Calculated properties

Compound & Space group & System & Functional & Result & observed \\
\hline
La$_{2}$AuSi$_{3}$ & P$\bar{6}$m2, No. 187 & - & HSE & mean density of states in a window of roughly ±0.2 eV centred on E$_{F}$ 0.441 states/eV per atom & - \\
PtNi & R-3m & +1% biaxial strain in the (11-20) plane & LDA & mean density of states in a window of roughly ±0.2 eV centred on E$_{F}$ 1.665 states/eV per atom; mean magnitude of the group velocity on the Fermi surface 3.087 10⁵ m/s; spin polarisation of the electronic states near the Fermi level -61.99 %; largest single-site spin moment (m$_{max}$) 0.747 Bohr magnetons; E$_{strained}$ − E$_{unstrained}$ 3.612 meV atom⁻¹; direction-averaged in-plane stress σ$_{ip}$ (positive for tension) 4.420 GPa & unstrained Ni0.5Pt0.5 (alloy, Fm-3m): ordered moment 0.28 μB (for Ni, magnetic diffuse neutron scattering) \\
PbCd$_{4}$SeTe$_{4}$ & I4/mmm, No. 139 & with the lattice vectors of PbSn$_{4}$SeTe$_{4}$ & r²SCAN & mean density of states in a window of roughly ±0.2 eV centred on E$_{F}$ 0.342 states/eV per atom & - \\
Mg$_{3}$Cu$_{4}$Al & P4/mmm, No. 123 & - & r2SCAN+D3(BJ)-ATM+SOC & mean density of states in a window of roughly ±0.2 eV centred on E$_{F}$ 0.251 states/eV per atom & - \\